ZrTiSe3Te in #8, under an applied pressure of 3 GPa by rev-vdW-DF2 → average volume per atom 22.9 Å³/atom
La2TaNbO8 in P-1, on the lattice of Lu2TaNbO8 by B3PW91 → calculated minimum direct band gap 5.599 eV
Lu2NBi in P4/nmm by HISS (remark: doubtful: the k-points may have missed a band edge, or a crossing of bands) → calculated electronic band gap 0.15 eV
dicobalt silicide in #189 by optB86b-vdW+SOC → magnetic moment per atom 0.47 μB per atom
PbMgAsO4F in #15 by SevenNet-0 (machine-learned potential) (remark: without LO-TO splitting) → highest optical phonon frequency at Γ 789 cm^-1
CrMnPd6 in P4/mmm by TPSS → mean density of states in a window of roughly ±0.2 eV centred on EF 1.172 states/eV per atom, spin polarisation of the electronic states near the Fermi level 22.25 %, maximum local spin moment 3.916 Bohr magnetons
Ba2TiRuO6 in #123 by WC → mean density of states in a window of roughly ±0.2 eV centred on EF 0.415 states/eV per atom
Ag2Te2Se in #12, -1.5% biaxial strain parallel to (001) by LDA → mean density of states in a window of roughly ±0.2 eV centred on EF 0.528 states/eV per atom
Ba2VO3H in #71, under an applied pressure of 6 GPa by r2SCAN → average volume per atom 14.2 Å³/atom
indium(II) selenide, isolated sheet by SevenNet-l3i5 (machine-learned potential) (remark: without LO-TO splitting) → highest optical phonon frequency at Γ 204 cm^-1
indium monobismuthide in #129 by r2SCAN → average volume per atom 31.5 Å³/atom; vs measured: volume 29.88 Å³/atom (diffraction)
beta-elemental tin, +4.5% [110]/[001] shear strain by LDA → mean density of states in a window of roughly ±0.2 eV centred on EF 0.496 states/eV per atom, ⟨vF⟩ 12.29 10⁵ m/s, energy relative to the unstrained structure 3.757 meV atom⁻¹, stress in shear 1.020 GPa
Ni4Sn3Sb in #8 by optPBE-vdW → mean density of states in a window of roughly ±0.4 eV centred on EF 0.479 states/eV per atom
Li4IrAuIn2 in #187 by PET-MAD-S 1.6 (machine-learned potential) → E_f -0.33 eV per atom
InSc2Al4N7 in #160, lattice fixed to that of InGa2Al4N7 by PBEsol (remark: doubtful) → me* 0.45 mₑ
Rh5PtNi4 in P3m1, -3.6% uniaxial strain along [0001], other dimensions held by HSE06 (remark: doubtful) → axial stress under uniaxial loading (tensile positive) -14.30 GPa
MoReS2Te2 in #8, +1.2% [001]/[010] shear strain by HSE06+D3(BJ) → calculated electronic band gap 0.00 eV
In3Y4BN8 in #156, under an applied pressure of 10 GPa by HSE06 → calculated electronic band gap 1.33 eV
Mn2HfWO8 in Cmmm by r2SCAN → calculated electronic band gap 0.44 eV
lanthanum lutetium oxide in #62, -2.4% biaxial strain parallel to (100) by r2SCAN → unit-cell edge length a 6.141 Å, lattice parameter b 8.186 Å, c 5.686 Å, ρ_calc 8.410 g/cm³, average nearest-neighbor distance 2.220 Å, minimum distance from O to its nearest neighbors 2.188 Å
NbV2Si in #40, -0.5% biaxial strain parallel to (100) by r2SCAN → maximum first-shell bond length around vanadium 3.006 Å, lattice strain perpendicular to the (100) planes 0.296 %
C16H4F6P2Se2 in #2, under an applied pressure of 1.5 GPa by HSE12 → calculated minimum direct band gap 2.292 eV, orientationally averaged effective hole mass (harmonic average) 1.783 mₑ
Nb5MoCo4 in P4/mmm, -1.5% biaxial strain in the (001) plane by PET-OMat-S (machine-learned potential) (remark: doubtful: it relaxed to a cell whose proportions differ from the given one's by over 8%) → average volume per atom 15.1 Å³/atom
Mn3Ni2IrSi6 in #12 by PBEsol → average volume per atom 11.1 Å³/atom